Computed values

formula  space group  case  functional  remark  result  experiment
AuCuHfZn  F-43m  -  SCAN  -  density of states within about 0.2 eV of the Fermi level 0.322 states/eV per atom; mean Fermi velocity 6.150 10⁵ m/s  -
Pb3SrNb2O9  P-3m1  -  DFT (r2SCAN)  -  calculated smallest direct gap 3.120 eV  -
Ta2GeSi3  P4mm  -  DFT (r2SCAN)  -  phonon-limited resistivity at 300 K 10.6 μΩ cm  TaGe0.5Si1.5 (alloy, P6222): resistivity 73 μΩ cm (298 K)
CaO<sub>6</sub>Sc<sub>2</sub>Sn  R3  -  HLE16  -  calculated band gap 4.30 eV  -
CaF<sub>6</sub>Mn  R-3  -4.5% uniaxial strain along [0001]  DFT (PBEsol)  -  net moment 0.38 μB/atom  -
As<sub>2</sub>BaGeO<sub>8</sub>  C2/m  +0.5% biaxial strain in the (001) plane  DFT (r2SCAN)  -  energy relative to the unstrained cell 0.424 meV/atom; mean in-plane stress, positive in tension 0.958 GPa  -
HgSe<sub>8</sub>Zn<sub>7</sub>  P3m1  -  TASK  -  hole mass (harmonic mean over directions) 0.492 m_e  -
PdPtSc<sub>2</sub>  P4/mmm  -  DFT-LDA  -  energy of formation -1.09 eV/atom  -
H6O2ICl  R3m  -  PBEsol+D3(BJ)  -  energy of formation -0.94 eV/atom  -
CdSe<sub>2</sub>Te<sub>3</sub>Zn<sub>4</sub>  R3m  -  DFT (PBEsol)  without LO-TO splitting  top optical phonon 223 cm-1  -
KCN (potassium cyanide)  Pmmn  -  DFT (r2SCAN)  -  volume 22.5 Å³/atom  -
SrCO<sub>3</sub> (strontium carbonate)  R3m  -1% uniaxial strain along [1-100]  DFT-LDA  -  mean electronic relative permittivity 2.898; long-wavelength refractive index (mean over directions) 1.702  unstrained SrCO3 (Pnma): refractive index 1.61 (at 589 nm)
CsInS<sub>2</sub>  R-3m  -  PET-MAD-S 1.6 (machine-learned potential)  -  shear modulus (Hill average) 20.71 GPa; Young's modulus (Hill average) 54.18 GPa; elastic constant C11 73.08 GPa; elastic constant C12 39.63 GPa; elastic constant C13 25.82 GPa; elastic constant C33 95.46 GPa  -
RuAl (ruthenium aluminide)  P2<sub>1</sub>3  -  HISS  -  volume 13.5 Å³/atom  RuAl (Pm-3m): volume 13.39 Å³/atom (diffraction)
Cd<sub>3</sub>Mg<sub>2</sub>Te<sub>5</sub>  I-4m2  -  r2SCAN+D3(BJ)  -  energy of formation -0.73 eV/atom  -
CaPSY  R3m  -  DFT (PBEsol)  without LO-TO splitting  top optical phonon 297 cm-1  -